DFT results

Calculations on Nb2PtCu (I4/mmm) with DFT-PBEsol yield a bulk modulus B_0 of 215 GPa.

With Stillinger-Weber (force field), we obtain for ordered Cd0.2Hg0.8Te (I-4m2, #119) an average volume per atom of 33.8 Å3/atom.

Calculations on CsPbInCl6 (P312, #149) with DFT-r2SCAN yield a calculated energy band gap of 3.92 eV.

With CHGNet 0.3.0 (machine-learned potential), we obtain for δ′-NbN (P6_3/mmc, #194) (-1.5% uniaxial deformation along [1-100]) an average volume per atom of 10.8 Å3/atom. In the lab, unstrained NbN (P63/mmc) shows a volume of 10.55 Å³/atom (diffraction).

With rVV10, we obtain for SnPt2S4Se2 (P3m1, #156) (remark: doubtful: the gap is so narrow that the bands may be inverted) an average electron effective mass of 0.50 m₀.

Calculations on BaMgIn2 (Fm-3m) with SevenNet-0 (machine-learned potential) yield a formation enthalpy of -0.26 eV/atom.

Calculations on InAl3N3As (Pm, #6) with DFT-PBEsol yield a v_t (polycrystal) of 3.588 km/s and a Debye temperature Θ_D from the average sound velocity of 493.9 K.

With DFT-PBEsol, we obtain for Ta2CO (P3m1, #156) (same cell size and shape as Ta2CN) a room-temperature resistivity of 66.2 uOhm cm.

With optB88-vdW, we obtain for PtNiS4 (C2/m, #12) an average volume per atom of 17.4 Å3/atom.

Calculations on TaIrRhZn (I-4m2) (+1.5% uniaxial strain along [001], other dimensions held) with DFT-r2SCAN yield a DOS near E_F (about ±0.2 eV) of 0.289 states/eV per atom, an avg. Fermi velocity v_F of 7.310 10⁵ m/s, an E_strained − E_unstrained of 3.764 meV atom⁻¹ and a σ_uniaxial (tensile > 0) of 5.141 GPa.

Calculations on wurtzite ZnS (-3% uniaxial deformation along [1-100]) with Stillinger-Weber (force field) yield an average volume per atom of 19.6 Å3/atom. Experiment gives unstrained ZnS (P63mc) a volume of 19.81 Å³/atom (diffraction).

Calculations on chalcopyrite LiAlTe2 with DFT-HSE06 yield a max. Γ phonon freq. (computed cell) of 341.1 cm^-1.

Calculations on chalcopyrite CuBSe2 (-3% biaxial strain parallel to (100)) with DFT (LDA) yield an E_strained − E_unstrained of 14.80 meV atom⁻¹ and an average in-plane stress (σ_xx + σ_yy)/2 (tensile > 0) of -4.939 GPa.

With DFT-r2SCAN, we obtain for Ba2CuO2F (R-3m, #166) (+2% biaxial strain parallel to (0001), zero out-of-plane strain) a ⟨d_NN⟩ of 2.259 Å, a shortest Cu–neighbor distance in the first coordination shell of 1.795 Å and a maximum first-shell Cu–neighbour separation r_max of 1.795 Å.

With r2SCAN+D3(BJ), we obtain for SiH3I (Pmn21) an average volume per atom of 19.8 Å3/atom. Experimentally, SiH3I (P21/c) has a volume of 19.59 Å³/atom (diffraction).

Calculations on double perovskite Sr2AlTaO6 (Fm-3m) with BEEF-vdW yield a calculated energy band gap of 3.67 eV.

With TM, we obtain for CaMn2As2 (P-3m1, #164) (remark: not the ground state) a DOS near E_F (about ±0.2 eV) of 0.703 states/eV per atom, a spin polarisation near the Fermi level of -12.39 % and a maximum atom-resolved spin moment of 2.689 μ_B.

With DFT-r2SCAN, we obtain for ordered Sr0.5Ca0.5Sb2 (P-1, #2) a longitudinal sound velocity v_l (polycrystalline) of 3.375 km/s, a v_t (polycrystal) of 1.934 km/s and a Debye temperature Θ_D from the average sound velocity of 203.4 K.

With DFT-r2SCAN, we obtain for CaCu2Sn2 (C2/m, #12) an average Ca-site bond length (16 nearest neighbors) of 3.448 Å.

Calculations on LiBeP (P63/mmc) with DFT-PBEsol (remark: doubtful) yield a lattice thermal conductivity parallel to c (300 K) of 2.040 W/(m K).

With DFT-r2SCAN, we obtain for half-Heusler ZrCoAs (-1.2% biaxial strain parallel to (001)) (remark: without LO-TO splitting) a top zone-centre optical mode of 263 cm^-1.

With HSEsol, we obtain for Ta3Pd (Cmmm, #65) a softest optical mode frequency at q = 0 (negative if unstable) of 58.55 cm^-1.

With DFT-HSE06, we obtain for Zr2AgZn (P4/mmm, #123) a DOS near E_F (about ±0.2 eV) of 0.687 states/eV per atom and an avg. Fermi velocity v_F of 4.130 10⁵ m/s.

Calculations on TaMo3Ru4Au4 (Imm2, #44) with r2SCAN+SOC yield a DOS near E_F (about ±0.4 eV) of 0.665 states/eV per atom.

With DFT-HSE06, we obtain for InAl2B2N5 (Imm2) an average volume per atom of 9.1 Å3/atom.

With rVV10, we obtain for LaCl2I (R-3m, #166) (remark: without LO-TO splitting) a top zone-centre optical mode of 252 cm^-1.

With DFT-HSE06, we obtain for Ir2Au (Fd-3m, #227) (same cell size and shape as Ni2Au) a DOS near E_F (about ±0.2 eV) of 0.811 states/eV per atom.

With DFT-r2SCAN, we obtain for Na2PbSnCl6 (R3, #146) (-1% uniaxial deformation along [0001]) an ε_s of 17.3.

With PBEsol+SOC, we obtain for MnZnSi (I4/mmm, #139) a DOS near E_F (about ±0.2 eV) of 0.643 states/eV per atom, a maximum atom-resolved spin moment of 0.431 μ_B and a largest single-atom μ_orb (magnitude) of 0.013 μ_B.

Calculations on CaAl2S4 (P-42m, #111) with DFT (LDA) yield an average volume per atom of 23.7 Å3/atom.

Calculations on SrMg3La2 (P4/mmm, #123) with MACE-MPA-0 (machine-learned potential) yield a bulk modulus B_0 of 32 GPa.

Calculations on WCoPt (Imm2, #44) (-2% uniaxial deformation along [010]) with DFT (LDA) yield an average volume per atom of 13.2 Å3/atom.